Simulation summary

## PbLiGe (space group P63/mmc, no. 194)
MACE-MPA-0 (machine-learned potential) results
E_form: -0.04 eV atom⁻¹

## Sn4InPdAu2 (space group P2/m, no. 10)
LAK results
remark: doubtful: it includes the strain energy of another functional's geometry
E_form: -0.03 eV atom⁻¹

## Bi2SnMg (space group R3m, no. 160)
PET-MAD-S 1.6 (machine-learned potential) results
E_form: -0.04 eV atom⁻¹

## Ta2HfSi3C6 (space group P3m1, no. 156)
PBE results
E_form: -0.03 eV atom⁻¹

## Pb3CuSe2Te2 (space group Pm, no. 6)
SevenNet-0 (machine-learned potential) results
E_form: -0.34 eV atom⁻¹

## Co3FeLi4O8 (space group R-3m, no. 166)
PBE results
E_form: -1.52 eV atom⁻¹

## Ge7Se6Te (space group C2/m, no. 12)
LDA results
E_form: -0.18 eV atom⁻¹

## HfZrTi2O8 (space group Amm2)
MACE-MPA-0 (machine-learned potential) results
E_form: -3.27 eV atom⁻¹

## GaIn3NSb3 (space group Pmm2, no. 25)
PBE results
E_form: 0.16 eV atom⁻¹

## YGa2AlN4 (space group Pm)
PBEsol results
remark: doubtful: it includes the strain energy of another functional's geometry
E_form: -1.11 eV atom⁻¹

## MnP-type NiSi (space group Pnma)
PBEsol results
E_form: -0.59 eV atom⁻¹
observed: formation enthalpy -86.3 kJ/mol

## AlGa2InO6 (space group R3, no. 146)
SevenNet-0 (machine-learned potential) results
E_form: -2.05 eV atom⁻¹

## AlGaCu2S4 (space group I-4, no. 82)
PET-OMat-S+D3(BJ) (machine-learned potential) results
E_form: -0.76 eV atom⁻¹

## Fe12Mn2Ti3Nd2 (space group R-3m, no. 166)
PBE results
E_form: 0.03 eV atom⁻¹

## PtHf3Si4 (space group Pm, no. 6)
r²SCAN results
remark: doubtful: it includes the strain energy of another functional's geometry
E_form: -0.62 eV atom⁻¹

## LaAgI4 (space group Pmc21, no. 26)
LDA results
E_form: -1.34 eV atom⁻¹

## TiZrBa2O6 (space group Fm-3m, no. 225)
PBEsol results
E_form: -3.30 eV atom⁻¹

## TaBGe2 (space group R3m, no. 160)
PBE results
remark: doubtful: it includes the strain energy of another functional's geometry
E_form: 0.19 eV atom⁻¹

## CSi5 (space group P3m1, no. 156)
LDA results
E_form: 0.28 eV atom⁻¹

## Ga4AsSb3 (space group R3m)
LDA results
E_form: -0.17 eV atom⁻¹

## C3Si5 (space group Cm, no. 8)
r2SCAN+rVV10 results
remark: doubtful: it includes the strain energy of another functional's geometry
E_form: 0.51 eV atom⁻¹

## Mo4S7Se (space group Cm)
LDA results
remark: doubtful: it includes the strain energy of another functional's geometry
E_form: -1.04 eV atom⁻¹

## Si3Sb4 (space group P63/m, no. 176)
PBE results
E_form: 0.38 eV atom⁻¹

## AuScGe (space group P63mc, no. 186)
LDA results
E_form: -0.84 eV atom⁻¹